Simulation summary

Within rev-vdW-DF2, HgO (P3221) (+0.75% biaxial strain in the (10-10) plane) is found to have a volume of 16.8 Å³ per atom. In experiments on unstrained HgO (Imm2), the volume is 16.13 Å³/atom (diffraction).

Within DFT-PBEsol, Mn3Co2Ni7 (Pmmm) (-1.5% uniaxial strain along [100]) is found to have a volume of 10.6 Å³ per atom.

Within SevenNet-0 (machine-learned potential), monoclinic ZnSbSe₂I (C2/m) (remark: doubtful: it relaxed to a cell whose proportions differ from the given one's by over 8%) is found to have a volume of 29.4 Å³ per atom.

Within DFT-PBEsol, rhombohedral Er₂SbSe (R3̄m) is found to have a volume of 26.6 Å³ per atom.

orthorhombic Nb₂In (Cmcm) was studied in DFT (r2SCAN), where its volume equals 19.1 Å³ per atom.

trigonal WZrSTe₃ (P3m1) was studied in DFT (LDA), where its volume equals 23.3 Å³ per atom.

Within PET-MAD-S 1.6 (machine-learned potential), tetragonal Al₄GaAs₅ (I4̄) is found to have a volume of 22.9 Å³ per atom.

hexagonal Ti₃Nb₃Ge₂Si (P6̄2m) was studied in SevenNet-0 (machine-learned potential), where its volume equals 16.6 Å³ per atom.

Within DFT (r2SCAN), tetragonal BaZrO₃ (I4/mcm) is found to have a volume of 14.9 Å³ per atom. When BaZrO3 (Pm-3m) is measured, the volume is 14.73 Å³/atom (diffraction).

Within DFT (LDA), tetragonal SiH₈ (I4̄m2) (at 1 GPa) is found to have a volume of 7.8 Å³ per atom.

Within OFR2, rock-salt GaTe (Fm3̄m) (-0.75% uniaxial strain along [001]) is found to have a volume of 24.2 Å³ per atom. When unstrained GaTe (C2/m) is measured, the volume is 29.94 Å³/atom (diffraction).

rhombohedral Sc₂InN (R3̄m) was studied in SevenNet-0 (machine-learned potential), where its volume equals 17.3 Å³ per atom.

trigonal TeBiCl (P3m1) was studied in PBEsol+D3 (remark: doubtful: it relaxed to a cell whose proportions differ from the given one's by over 8%), where its volume equals 30.4 Å³ per atom.

Li4Au3Sb (I4/mmm) was studied in DFT (r2SCAN), where its volume equals 16.1 Å³ per atom.

MgHg2S3 (Cm) (Imm2 order) was studied in DFT (LDA), where its volume equals 23.9 Å³ per atom.

Within rev-vdW-DF2, orthorhombic HRhS₂ (Pmn2₁) is found to have a volume of 15.8 Å³ per atom.